DFT results

formula; symmetry; system; method; remark; result; measured
BaLa2O4; #227; substitutional yttrium on the lanthanum site (Y_La), 1 out of 8; r2SCAN; -; "theoretical widest gap in the density of states around E_F 3.948 eV; theoretical electronic gap between occupied and empty levels 3.948 eV"; -
BiCsF6Rb2; #146; -; M06-2X; -; "theoretical widest gap in the density of states around E_F 8.707 eV; theoretical electronic gap between occupied and empty levels 8.707 eV"; -
Cl5CuLi4; #160; -; HSE06; -; "theoretical widest gap in the density of states around E_F 3.716 eV; theoretical electronic gap between occupied and empty levels 3.716 eV"; -
CuRhSnSe4; Imma; Ti substituting for Rh, 1 in 4; HSE06; doubtful; theoretical widest gap in the density of states around E_F 0.490 eV; -
Cd2Mg2S5Zn; #8; substitutional silver on the zinc site (Ag_Zn), 1 out of 5; B3PW91; -; "theoretical widest gap in the density of states around E_F 2.054 eV; theoretical electronic gap between occupied and empty levels 1.110 eV; net μ_spin per cell 1 μB; highest spin moment of any atom 0.230 μB"; -
ilmenite LiNbO3; -; substitutional gadolinium on the niobium site (Gd_Nb), 1 out of 8; HSE06; -; "theoretical widest gap in the density of states around E_F 5.195 eV; theoretical electronic gap between occupied and empty levels 5.195 eV; net μ_spin per cell 7 μB; highest spin moment of any atom 6.814 μB"; undoped LiNbO3 (R3c): band gap 3.76 eV (powder, diffuse reflectance)
ClSbSe; #186; substitutional bromine on the selenium site (Br_Se), 1 out of 18; rVV10; -; "theoretical widest gap in the density of states around E_F 0.802 eV; theoretical electronic gap between occupied and empty levels 0.000 eV"; -
AlAs4Ga5Sb2; #156; substitutional indium on the gallium site (In_Ga) (site 1 of 5), 1 out of 20; HSE06; -; "theoretical widest gap in the density of states around E_F 0.367 eV; theoretical electronic gap between occupied and empty levels 0.367 eV"; -